crystal  symmetry  case  method  mean atomic volume [Å3/atom]  experiment
orthorhombic HfNb2B4  Immm  -  r2SCAN  10.8  -
tetragonal TiAu4  I4/m  -  PBE  17.4  -
perovskite BiRhO3  -  -  r2SCAN+rVV10  12.1  -
cubic Co3NbN4  P-43m  -  r2SCAN  11.2  -
orthorhombic BaS·6H2O  Pmm2  -  r2SCAN+rVV10  8.7  -
hexagonal ZrNi2Be2Si  P-62m  -  r2SCAN  12.0  -
tetragonal SiS2  I-42d  -  HSE06+D3  20.8  volume 21.34 Å³/atom (diffraction)
triclinic ZnGaSbTe  P1  -  r2SCAN+rVV10  28.4  -
ZrCoSi  Pnma  -  r2SCAN  14.8  -
orthorhombic CaLaNS  Pnma  -  r2SCAN+rVV10  20.7  -
Zr7Sn  Pm-3  no spin  r2SCAN  22.8  -
hexagonal YPtAl  P-62m  -  r2SCAN  19.7  -
BaFe2S3  Cmcm  -  r2SCAN+rVV10  21.9  volume 21.70 Å³/atom (diffraction)
tetragonal lithium gallium oxide (LiGaO2)  I4_1/amd  -  PBE  9.1  LiGaO2 (Pna21): volume 10.75 Å³/atom (diffraction)
cubic PrMgZn2  Fm-3m  -  PBE  21.6  -
hexagonal TaMnB4  P6/mmm  -  r2SCAN  8.6  -